DFT results

SiB4CP4 (R3m) by r2SCAN => formation energy -0.39 eV/atom
orthorhombic Nb4CN2 (Cmmm), spin-orbit: if heavy by r2SCAN with the coupling to phonons => Sommerfeld coefficient γ in r2SCAN, with any correction for spin-orbit coupling 12.17 mJ/(mol K²)
cubic Sr15LaBi12Br4 (Im-3m) by r2SCAN => resistivity at 300 K of a square wire 8 nm wide in r2SCAN 129.4 μΩ cm
tetragonal Li2MgZnTi12N16 (P4/mmm) by r2SCAN => ratio of the second-greatest to the greatest of the three principal plasma energies 1, share of sunlight that a flat surface absorbs 53 %, transmittance of daylight through a film 10 nm thick 50 %, plasmonic quality −ε1/ε2 at 633 nm 0.00, reflectance at 633 nm 22 %, contrast of the reflectance between polarisations at 633 nm 1 points
trigonal GeSbTe (P3m1), temperature: 300, bands: hse06, carriers: electrons, doping: 19 by AMSET without the carriers' screening of phonons (r2SCAN's bands fitted to HSE06's, with spin-orbit coupling) => mobility of electrons at 300 K by AMSET 1010 cm²/(V s), mobility of electrons at 300 K by AMSET along the second-best axis 726 cm²/(V s), share of polar phonons in the pure crystal's scattering of electrons at 300 K 65 %, rate at which polar phonons scatter electrons in the pure crystal at 300 K 8.2 per ps, mobility with 10¹⁹ electrons per cm³ at 300 K by AMSET 846 cm²/(V s), conductivity with 10¹⁹ electrons per cm³ at 300 K by AMSET 1426 S/cm
orthorhombic Re3CoOs (Pmma) by r2SCAN => magnetic moment 0.00 μB/atom
monoclinic Sb3BO6 (P2_1) by HSE06 => static dielectric constant 26.7
tetragonal CsBa2Pd2Si15 (I-4) by Meep, on r2SCAN => wire-grid extinction ratio at 365 nm 47.6 dB, wire-grid transmittance at 365 nm 61 %
trigonal Co2AlGe2 (P-3m1) by r2SCAN => magnetic moment 0.00 μB/atom
MoF3 (R32) by r2SCAN+U => magnetic moment 0.00 μB/atom
Cs3LiHfO4 (P21/m), (001) surface by r2SCAN => surface energy 0.14 J/m2
monoclinic Rb3Ge2Br7 (P2_1/c) by r2SCAN+rVV10 => shear modulus 8 GPa, Young's modulus 20 GPa
monoclinic Se2S (P2_1/c) by r2SCAN => shear modulus 6 GPa, Young's modulus 15 GPa
tetragonal Os2TiAl(110) (P4/mmm) by r2SCAN => surface energy 2.85 J/m2
monoclinic As2Te3 (P2_1/c) by r2SCAN+rVV10 => bulk modulus 20 GPa [lab value: As2Te3 (C2/m): bulk modulus = 24 GPa (powder, high-pressure X-ray diffraction)]
Li2Be2SiS5 (C2), temperature: 300 by Boltzmann equation in PET-MAD, on a structure that the potential relaxed and DFT didn't => mean lattice thermal conductivity at 300 K by the Boltzmann equation in a learned potential 15.56 W/(m K), lattice thermal conductivity in its best direction at 300 K by the Boltzmann equation in a learned potential 19.03 W/(m K), lattice thermal conductivity in its worst direction at 300 K by the Boltzmann equation in a learned potential 13.35 W/(m K), ratio of the best direction's lattice thermal conductivity to the worst's at 300 K by the Boltzmann equation in a learned potential 1.43, mean lattice thermal conductivity with one isotope of each element at 300 K by the Boltzmann equation in a learned potential 15.79 W/(m K), mean width of the phonons, as a share of their frequency, at 300 K by the Boltzmann equation in a learned potential 0.82 %
RbBa3Ca12Nb16O48 (Pm) by r2SCAN, from the optical spectrum => plasma energy of the free electrons 3.73 eV
RbBaYWO6 (F-43m), temperature: 900, bands: hse06, carriers: electrons, doping: 19 by strained cells' stresses (r2SCAN) => longitudinal modulus, as AMSET was given it 256 GPa
zinc-blende GaP (F-43m) by HSE06+D3 => theoretical least direct gap 3.03 eV, theoretical band gap with spin-orbit coupling 2.18 eV, density 4.23 g/cm³, energy above competing phases -406 meV/atom [lab value: smallest direct gap = 2.76 eV (E0 transition), band gap = 2.27 eV (zincblende, 300 K, indirect), density = 4130 kg/m³, or 4.13 g/cm³ (cubic -43m)]
monoclinic SnSi4N6 (P2_1/m) by r2SCAN => magnetic moment 0.00 μB/atom
hexagonal AlB3O6 (P6_3/m) by GW (G0W0@r2SCAN) => theoretical band gap 9.89 eV
orthorhombic RaAu (Cmcm), start: r²SCAN by G0W0@r2SCAN => lifetime of electrons at 2 eV by G0W0 3.3 fs, inelastic mean free path of electrons at 2 eV by G0W0 1.5 nm, lifetime of holes at 2 eV by G0W0 5.8 fs, inelastic mean free path of holes at 2 eV by G0W0 1.9 nm, inelastic mean free path of electrons at 5 eV by G0W0 0.7 nm
CuGaGeSiAs4 (I-4) by r2SCAN => bulk modulus 77 GPa
trigonal TaMoCN(01-11) (P3m1) by r2SCAN => surface energy 3.21 J/m2
monoclinic Sr3Nb4O8Te (C2/m) by PBEsol => bulk modulus 119 GPa
scheelite-type SrWO4(112) by r2SCAN => surface energy 0.64 J/m2
trigonal Sr2LaAlGe2O9 (P3m1), wavelength: 248, thickness: 2000, diameter: 50, bias: 3, gap: HSE06, bands: semilocal by a photodiode's simulation (drift-diffusion, with HSE06's gap and AMSET on r2SCAN's bands) => photodiode bandwidth 7.30 GHz, quantum efficiency at 248 nm 100 %, bandwidth-efficiency product 7.30 GHz, saturation current density 1036.1 A/cm²
AlB2-type YB2 by r2SCAN => mean linear thermal expansion at 300 K in the full quasi-harmonic approximation by r2SCAN 6.8 10⁻⁶/K, share of the positive part of the expansion at 300 K that modes with a negative Grüneisen parameter cancel, by r2SCAN 0.00 %, thermal pressure coefficient from 300 to 1000 K by r2SCAN 4.11 MPa/K [lab value: linear thermal expansion coefficient = 9.4 10⁻⁶/K (AlB2 type, along a, 293 to 873 K)]
rhombohedral LaAlO3, temperature: 300, grain: 20, mass of: Al, mass: 58.9 by Boltzmann equation in PET-MAD, on a structure that the potential relaxed and DFT didn't, with Al's mass set to 58.9 => mean lattice thermal conductivity in grains of 20 nm at 300 K by the Boltzmann equation in a learned potential, with one element's mass changed 5.42 W/(m K)
hexagonal KNb3O5F6 (P6_322) by r2SCANh => formation energy -3.17 eV/atom
monoclinic Mn4Ti3Ge2O18 (C2/m) by r2SCAN+U => magnetic moment 0.00 μB/atom
Sc2Hf5N8 (I4/mmm), wavelength: 633, thickness: 10 by PBEsol => redness a* -8, yellowness b* -14, chroma C* 16, share of sunlight that a flat surface absorbs 53 %, transmittance of daylight through a film 10 nm thick 69 %, width of the hyperbolic range of photon energy 0.12 eV